Compound & Symmetry & System & measured & Theory & Remark & Result \\
\hline
LiBiSnS$_4$ & P4/nnc & (100)-oriented surface & - & r2SCAN+rVV10 & - & specific surface energy 0.3 J/m^2 \\
Nb2O3F3 & F-43m & - & - & r2SCAN meta-GGA & the magnetic order is undecided & magnetic moment 0.1 μB per atom \\
CuMg$_2$InTe$_4$ & I-42m & - & - & r2SCAN+rVV10 & - & magnetic moment 0.0 μB per atom \\
ThCr2Si2-type RbCo$_2$Se$_2$ & - & - & ordered moment = 0.59 μB (single crystal, for Co, SQUID-VSM magnetisation) & r2SCAN meta-GGA & - & largest local moment 2.08 μ_B; magnetic polarization J 0.00 T; min(E$_{non}$-FM) − E$_{FM}$ -8 meV per magnetic atom \\
Sc$_2$NiAl & Fm-3m & - & - & r2SCAN meta-GGA & - & mass density 4.12 g/cm^3; ΔE vs. competing phases 107 meV/atom; cohesive energy 4.49 eV per atom; total DOS at the Fermi energy 0.54 per eV per atom \\
NaMoO$_2$ & P6$_3$/mmc & - & - & r2SCAN+U & - & bulk elastic modulus 109 GPa \\
CsK$_2$As & Fm-3m & - & - & r2SCAN+rVV10, harmonic & - & lowest zone-center optical phonon frequency from r2SCAN (imaginary modes shown as negative) 62 cm^-1; r2SCAN maximum zone-center phonon frequency without the nonanalytic correction 122 cm^-1; lowest wavenumber of the cell-doubling phonons calculated with r2SCAN (negative if imaginary) 16 cm^-1; wavenumber of the largest imaginary mode at the r²SCAN level (written as negative, 0 if absent) 0 cm^-1; ω$_{max}$ (r2SCAN) 144 cm^-1; first moment of the normalized r2SCAN phonon density of states 87 cm^-1 \\
Lu$_2$MoO$_6$ & P2/c & temperature: 300 & - & Boltzmann equation in the hybrid HSE06 & - & average κ$_L$ at 300 K (HSE06, BTE) 3.72 W m⁻¹ K⁻¹; lowest directional lattice thermal conductivity at 300 K from the Boltzmann transport equation with HSE06 3.22 W m⁻¹ K⁻¹; HSE06 Boltzmann-transport lattice thermal conductivity anisotropy (highest/lowest direction) at 300 K 1.37; average fractional linewidth Γ/ω at T = 300 K from the HSE06 phonon BTE 2.48 %; off-diagonal fraction κ$_{OD}$/κ$_L$ at 300 K from phonon Boltzmann transport at the HSE06 level 14.42 % \\
CsCaInS$_3$ & Cmcm & - & - & optB88-vdW & - & magnetic moment 0.0 μB per atom \\
ZnBi2 & P41212 & (112) surface & - & r2SCAN meta-GGA & perhaps lowered by a distortion & specific surface energy 0.3 J/m^2 \\
AgInTe2 & I-42d & - & - & perturbation theory (r2SCAN) & - & optical dielectric constant (AMSET input) 9.8 \\
BiAu$_3$O$_6$ & C2/m & temperature: 300 & - & Boltzmann equation in PET-MAD, on a structure that the potential relaxed and DFT didn't & - & κ$_C$/(κ$_P$ + κ$_C$) at 300 K (phonon BTE, ML potential) 5.57 %; Γ$_{4ph}$/Γ$_{total}$ of heat-carrying modes (300 K, BTE, ML potential) 11.1 %; cutoff MFP giving half of the total lattice thermal conductivity at 300 K by the BTE with a machine-learned force field 29.4 nm; MLIP lattice thermal conductivity in the a direction at 300 K from the phonon BTE 4.74 W m⁻¹ K⁻¹; lattice thermal conductivity κ$_b$ at 300 K from BTE calculations with an ML potential 6.52 W m⁻¹ K⁻¹; κ$_L$ along c at 300 K (MLIP-BTE) 3.03 W m⁻¹ K⁻¹ \\